How well do first-principles methods describe TlHgCl3 (Pnma)?

Band gap. Calculations give 6.25 eV with CAM-B3LYP, on the r2SCAN+rVV10 structure, 2.05 eV with LDA, 4.31 eV with G0W0 from r2SCAN, plus r2SCAN's shift by spin-orbit coupling, on the r2SCAN+rVV10 structure, 4.80 eV with PBE0, 2.54 eV with GGA-PBEsol, 2.08 eV with rVV10, 2.43 eV with rev-vdW-DF2, 3.64 eV with HSE06, 2.93 eV with revTPSS, 2.91 eV with BEEF-vdW, 3.00 eV with HLE17, on the r2SCAN+rVV10 structure, 4.34 eV with G0W0 from r2SCAN, on the r2SCAN+rVV10 structure, 3.13 eV with LAK and 2.90 eV with MS1. Experiment gives 2.74 eV (single crystal, 292 K, optical absorption edge).